At the B3LYP level, Al2NP (P3m1) shows a computed E_gap of 0.80 eV.
At the LDA level, YGaInN3 (P3m1) shows a computed E_gap of 1.22 eV.
At the GLLB-SC level, BeTeO4 (I-4) shows a computed E_gap of 5.62 eV.
According to optB88-vdW, Zn5Hg2SeTe6 (Imm2) (remark: doubtful: the gap is so narrow that the bands may be crossed or inverted) has a computed E_gap of 0.08 eV.
According to PBEsol, hexagonal cadmium(II) sulfide has a computed E_gap of 1.08 eV. In experiments on it, the band gap is 2.42 eV (wurtzite, at Γ).
According to HSE06@PBE, K2NaAlAs2 (Ibam) has a computed E_gap of 1.68 eV.
At the PBE level, an ultrathin sheet of HfTaSe4 (uniaxially strained in-plane by -1%, normal to a shortest lattice vector) shows a computed E_gap of 0.00 eV.
According to LDA+U, Sr2CrPbO6 (Fm-3m) has a computed E_gap of 0.00 eV.
According to PBEsol+D3, B1 aluminium nitride (+3.6% shear deformation between [001] and [110]) has a computed E_gap of 4.01 eV. In the lab, unstrained AlN (adamantine, P63mc) shows a band gap of 6.2 eV (300 K).
At the PBE level, LaRu3SiSb (P-6m2) (under uniaxial strain of +1.6% in the [1-100] direction) shows a computed E_gap of 0.00 eV.
At the B3LYP level, Cs4WTeO6 (P3) shows a computed E_gap of 3.86 eV.
According to LDA, ordered Ge0.25Si0.75 (P3m1) ((10-10) biaxial strain, ε∥ = +2%, ε⊥ = 0) (remark: doubtful: the gap is so narrow that the bands may be crossed or inverted) has a computed E_gap of 0.14 eV.
According to GW (G0W0 from PBE), rutile magnesium difluoride (-1.6% (001) biaxial strain) has a computed E_gap of 11.27 eV. As measured, unstrained MgF2 (P42/mnm) has a band gap of 12.4 eV (reflectance).
According to GLLB-SC, SiO2 (silicon dioxide) (P1) (-1.2% (001) biaxial strain) has a computed E_gap of 10.33 eV. In experiments on unstrained SiO2 (phase not stated), the band gap is 9.0 eV (indirect).
At the PBEsol level, CrFeB8 (P2/m) (+1.2% (001) biaxial strain) shows a computed E_gap of 0.00 eV.
At the PBEsol level, cubic trisilicon tetranitride shows a computed E_gap of 3.28 eV. Experiment gives it a band gap of 4.8 eV (c (cubic)).
At the PBEsol level, ordered Cs2Na0.5Li0.5SbCl6 (I4/mmm) shows a computed E_gap of 1.04 eV.
According to PBEsol, ordered YGa0.5Al0.5N2 (P2/m) (constrained to the Y2ScAlN4 lattice) has a computed E_gap of 1.07 eV.
According to HSE06, Ba2ZrSnO6 (Fm-3m) has a computed E_gap of 6.16 eV. Experimentally, BaZr0.5Sn0.5O3 (alloy, Pm-3m) has a band gap of 4.2 eV (UV-vis diffuse reflectance at room temperature).
At the PBE+D3(BJ) level, LiOH (anhydrous lithium hydroxide) (P4/nmm) (-2.4% strain along [110], no Poisson relaxation) shows a computed E_gap of 4.41 eV.
According to HSE06@PBE, K3Cl2I (P-6m2) has a computed E_gap of 4.45 eV.
At the LDA level, ordered Ge0.5Si0.5O2 (Cmmm) (under uniaxial strain of +1.2% in the [100] direction) shows a computed E_gap of 2.57 eV.
According to PBE, Fe4Co3Pt (P4/mmm) has a computed E_gap of 0.00 eV.
According to HSE06+D3(BJ), Zr4CSb4 (I4/mmm) has a computed E_gap of 0.00 eV.